1. Hf$_{2}$O$_{3}$ (space group C2/m): r²SCAN density of states within about 0.2 eV of the Fermi level 0.322 states/eV per atom
2. Fe$_{3}$Co$_{4}$Mn$_{3}$ (space group P3m1): MACE-MPA-0 (machine-learned potential) energy of formation 0.06 eV per atom
3. V4W5 (space group C2/m): PET-OMat-S (machine-learned potential) lowest optical phonon at the zone centre (negative if imaginary) 108.7 cm⁻¹
4. CsRbK2Pt2Te4 (space group C2), -0.5% biaxial strain in the (010) plane: HSE06 calculated band gap 1.67 eV
5. orthorhombic tridymite (SiO$_{2}$) (space group C222$_{1}$), uniaxial [100] strain of -1%: GGA-PBEsol (remark: doubtful) hole mass (harmonic mean over directions) 2.503 m_e
6. YRu$_{2}$Cd$_{3}$ (space group P6/mmm): GGA-PBEsol volume 19.4 Å³ per atom
7. CsRbMgI4 (space group #65): vdW-DF2 calculated band gap 2.22 eV
8. NbS$_{2}$ (space group Pa$\bar{3}$): LDA volume 18.1 Å³ per atom
9. C$_{22}$H$_{12}$S$_{4}$ (space group P$\bar{1}$), at 3 GPa: HSE06+D3 lattice constant a 5.680 Å, lattice constant b 7.324 Å, lattice constant c 17.77 Å, density 1.840 g/cm³, mean distance to the nearest neighbour 1.227 Å, shortest distance from S to its first shell of neighbours 1.721 Å [measured: C22H12S4 (P-1): a = 5.929, b = 7.85, c = 18.07 Å (single crystal, 93.2 K, single-crystal X-ray diffraction, on the paper's own axes)]
10. C$_{2}$H$_{6}$N$_{10}$O$_{2}$ (space group P$\bar{1}$), at 4.5 GPa: LDA mean electron mass 2.70 electron masses
11. TiFe$_{5}$ (space group F$\bar{4}$3m): r²SCAN (remark: doubtful) density of states within about 0.2 eV of the Fermi level 0.399 states/eV per atom, spin polarisation near the Fermi level -39.64 %, shear modulus (Hill average) 94.24 GPa, Young's modulus (Hill average) 235.6 GPa, elastic constant C11 265.4 GPa, elastic constant C12 102.7 GPa
12. Na$_{2}$AuGaF$_{6}$ (space group C2/m), (100)-plane biaxial strain: +1%: GLLB-SC mean electron mass 1.29 electron masses
13. MgZn$_{6}$Se$_{5}$Te$_{2}$ (space group R3m): r²SCAN volume 24.9 Å³ per atom
14. Nb$_{3}$VAs$_{4}$Te$_{4}$ (space group C2): r²SCAN shortest distance from V to its first shell of neighbours 2.775 Å, longest distance from V to its first shell of neighbours 3.128 Å
15. H-phase Ti$_{2}$AlN, (11$\bar{2}$0)-plane biaxial strain: +1.5%: r²SCAN lattice constant a 3.010 Å, lattice constant c 13.82 Å, density 4.236 g/cm³, mean distance to the nearest neighbour 2.278 Å, shortest distance from Al to its first shell of neighbours 2.858 Å, longest distance from Al to its first shell of neighbours 3.010 Å [measured: unstrained Ti2AlN (H phase, P63/mmc): density = 4.3 g/cm³ (from X-ray lattice parameters); unstrained Ti2AlN (H phase, hexagonal, P63/mmc): a = 2.994, c = 13.61 Å]
16. In$_{2}$SnF$_{4}$ (space group I4/mmm): LDA elastic Debye temperature 223.3 K
17. Co$_{2}$Ir$_{3}$NiAl$_{6}$ (space group Pm): r²SCAN calculated band gap 0.00 eV
18. hexagonal La$_{2}$O$_{3}$: r²SCAN shear modulus (Hill average) 42.72 GPa, Young's modulus (Hill average) 114.8 GPa, elastic constant C11 212.3 GPa, elastic constant C12 127.0 GPa, elastic constant C13 85.17 GPa
19. Ni$_{5}$Cu (space group P4/mmm): GGA-PBEsol net moment 0.44 μB per atom
20. CO$_{2}$ (space group Pa$\bar{3}$), at 1.5 GPa: HSE06+D3 calculated smallest direct gap 8.730 eV
21. SmSF (space group P4/nmm), at 16 GPa: r2SCAN+SOC calculated band gap 0.00 eV [measured: SmSF (P4/nmm) at ambient pressure: band gap = 2.53 eV (optical absorption edge)]
22. Al$_{3}$NbW$_{2}$Ag$_{2}$ (space group Pmm2), at 3 GPa: GGA-PBEsol density of states within about 0.2 eV of the Fermi level 0.455 states/eV per atom
23. BaGeAs2O8 (space group C2/m): GGA-PBEsol volume 14.0 Å³ per atom
24. Ba2HfZrF12 (space group C222): HSE06 calculated smallest direct gap 8.864 eV
25. C$_{14}$H$_{4}$S$_{12}$ (space group P$\bar{1}$), (010)-plane biaxial strain: +1.2%: r2SCAN+D3(BJ) hole mass (harmonic mean over directions) 1.452 m_e, energy relative to the unstrained cell 0.975 meV/atom, mean in-plane stress, positive in tension 0.407 GPa
26. AgNiI4 (space group C2), +3% shear strain between [010] and [100]: HSE06 calculated band gap 0.79 eV
27. Sr$_{2}$AuCuP$_{2}$ (space group P$\bar{6}$m2): r²SCAN density of states within about 0.2 eV of the Fermi level 0.128 states/eV per atom, shear modulus (Hill average) 42.02 GPa, Young's modulus (Hill average) 105.3 GPa, elastic constant C11 147.9 GPa, elastic constant C12 48.21 GPa, elastic constant C13 41.72 GPa
28. PtTa2Te6 (space group C2/m): HSE06+D3(BJ) density of states within about 0.2 eV of the Fermi level 0.322 states/eV per atom
29. Ru$_{4}$Pt$_{2}$NiAl$_{7}$ (space group C2/m): HSE06 calculated band gap 0.00 eV
30. YHBrI (space group P-3m1): MS-B86bl (remark: doubtful: it includes the strain energy of another functional's geometry) energy of formation -1.36 eV per atom
31. Zr$_{5}$B$_{4}$ (space group R$\bar{3}$m), keeping the Zr$_{5}$C$_{4}$ lattice: r²SCAN density of states within about 0.2 eV of the Fermi level 0.589 states/eV per atom
32. FeIn$_{2}$SnO$_{6}$ (space group R$\bar{3}$), collinear AFM, moments changing sign from one (0001) plane to the next: GGA-PBEsol volume 12.3 Å³ per atom